[vdW-DF-cx] hexagonal CaAl2 (P6/mmm, no. 191), initially P6/mmm: stiffness matrix element C13 = 29.99 GPa, stiffness matrix element C33 = 50.28 GPa, stiffness matrix element C44 = 48.00 GPa, ν (Hill average) = 0.169, polycrystalline longitudinal elastic wave velocity vl = 6.747 km/s, S-wave velocity of the polycrystalline material = 4.260 km/s
[PET-OMAD-S (machine-learned potential)] tetragonal Ba2TiSnO6 (P4mm, no. 99), biaxial ε∥ = -1%, (001) plane: energy difference ΔE with respect to the unstrained lattice = 2.608 meV/atom, direction-averaged in-plane stress σip (positive for tension) = -3.159 GPa
[PBE+SOC] Cu5Ni (P-6m2): density of states within about 0.2 eV of the Fermi energy = 0.451 states/eV per atom
[r2SCAN] α-NaVO2, biaxial ε∥ = +1.5%, (001) plane (remark: not the ground state): largest local magnetic moment (spin contribution) = 1.852 μB; vs lab value: unstrained NaVO2 (C2/m): ordered moment 0.98 μB (powder, for V)
[PBE] hcp iron (P63/mmc, no. 194), +1.5% axial strain in the [11-20] direction (remark: doubtful): lattice constant c = 3.875 Å, density ρ = 9.047 g/cm^3, average distance from each atom to its closest neighbor = 2.403 Å, shortest Fe–neighbor distance in the first coordination shell = 2.403 Å, longest center-to-vertex distance in the Fe coordination polyhedron = 2.495 Å, average Poisson strain = -0.328 %; vs lab value: unstrained Fe (Im-3m): density 7870 kg/m³ (at STP)
[LDA] tetragonal CuSe (copper(II) selenide) (P4/nmm, no. 129) (remark: doubtful: it includes the strain energy of another functional's geometry): E − E(P63/mmc) = 10.95 meV/atom
[PET-OMat-S (machine-learned potential)] tetragonal LiMgAs (P4/nmm, no. 129): Hill shear modulus = 39.18 GPa, Hill-averaged Young's modulus = 93.98 GPa, stiffness matrix element C11 = 119.1 GPa, stiffness matrix element C12 = 15.71 GPa, stiffness matrix element C13 = 26.13 GPa, stiffness matrix element C33 = 95.45 GPa
[PBEsol] Cu2ZnTiS4 (Pmn21): E − E(I-42m) = 3.13 meV/atom, hole effective mass mh* harmonically averaged over directions = 0.860 m0
[PBE] orthorhombic Sc3Co2Si3 (Cmcm, no. 63): largest local magnetic moment (spin contribution) = 0.000 μB
[PBE] hexagonal La2Y2Si3 (P-6m2, no. 187), under an applied pressure of 4.5 GPa: cell volume per atom = 29 Å3/atom
[PET-OMat-S (machine-learned potential)] tetragonal Co2HfGa2 (I4/mmm, no. 139): formation enthalpy = -0.2 eV atom⁻¹
[PBEsol] rhombohedral Au4AgPdSn2 (R3m, no. 160): cell volume per atom = 18 Å3/atom
[PBE] rhombohedral Li2CuInAs2 (R3m, no. 160), under an applied pressure of 10 GPa: density of states within about 0.2 eV of the Fermi energy = 0.037 states/eV per atom
[r²SCAN+rVV10] monoclinic Ti2SiTe6 (C2/m, no. 12), biaxial ε∥ = -2%, (001) plane: density of states within about 0.2 eV of the Fermi energy = 0.422 states/eV per atom
[PW91] trigonal Mg4As2S (P3m1, no. 156), P3m1 site ordering, fraction of unlike pairs = 50%: computed VBM–CBM gap = 0.0 eV
[PBE] tetragonal PbGa (I-4m2, no. 119): formation enthalpy = 0.2 eV atom⁻¹
[PBEsol] tetragonal K2TaNbO6 (P4/mmm, no. 123), biaxial ε∥ = +1%, (110) plane: lowest zone-centre optic mode frequency (negative when imaginary) = -178.1 cm-1
[r2SCAN] ordered TiSe1.5S0.5, 2D sheet: electron affinity χ = 5.7 eV
[AM05] α-sodium disulfide: formation enthalpy = -0.9 eV atom⁻¹; vs lab value: formation enthalpy -201.3 kJ/mol (298 K)
[PET-OMat-S (machine-learned potential)] orthorhombic Hf2ZrTaN4 (Cmmm, no. 65): compression modulus = 271 GPa
[HSE06@PBE] 14H-SiC (P3m1), -2.4% biaxial strain in the (0001) plane: computed Eg^dir = 3.951 eV; vs lab value: unstrained SiC (3C, F-43m): smallest direct gap 6.0 eV (298 K)
[mBJ] orthorhombic ordered Sn0.25Si0.75O2 (Imm2, no. 44): effective mass of electrons = 0.41 m0
[PBE] L11 PtCu, +2% axial strain in the [0001] direction: average Poisson strain = -0.480 %
[PBE+D3] tetragonal Li2PbSn (P4/mmm, no. 123): formation enthalpy = -0.3 eV atom⁻¹
[r2SCAN] cubic Al4N3P (P-43m, no. 215): Hill shear modulus = 96.35 GPa, Hill-averaged Young's modulus = 241.3 GPa, stiffness matrix element C11 = 243.5 GPa, stiffness matrix element C12 = 122.0 GPa, stiffness matrix element C44 = 131.2 GPa, ν (Hill average) = 0.252
[PBEsol] cubic Ir2Cu (Fm-3m, no. 225), under an applied pressure of 20 GPa: cell volume per atom = 14 Å3/atom
[HSE06@PBE] rhombohedral LaBiGa2O6 (R3, no. 146): computed Eg^dir = 4.595 eV
[revPBE] orthorhombic RbOH (rubidium hydroxide) (Cmcm, no. 63), biaxial ε∥ = +1%, (001) plane (remark: doubtful: it relaxed to a cell whose proportions differ from the given one's by over 8%): cell volume per atom = 21 Å3/atom
[LDA] RbYAl8 (C2/m), +1% biaxial strain in the (010) plane: computed VBM–CBM gap = 0.0 eV
[PBEsol] Cd3In2GeO8 (Cm), -1.5% biaxial strain in the (001) plane: computed Eg^dir = 0.548 eV
[r2SCAN] orthorhombic Li2CoCl4 (Cmmm, no. 65), +0.5% axial strain in the [010] direction: magnetic moment per atom = 0.4 Bohr magnetons per atom; vs lab value: unstrained Li2CoCl4 (Cmmm): saturation moment per atom 0.34 μB (powder, in a saturating field, 2.5 K, SQUID magnetisation at 70 kOe)
[PBE] monoclinic Zn2As3I (C2/c, no. 15), +0.75% axial strain in the [010] direction: cell volume per atom = 24 Å3/atom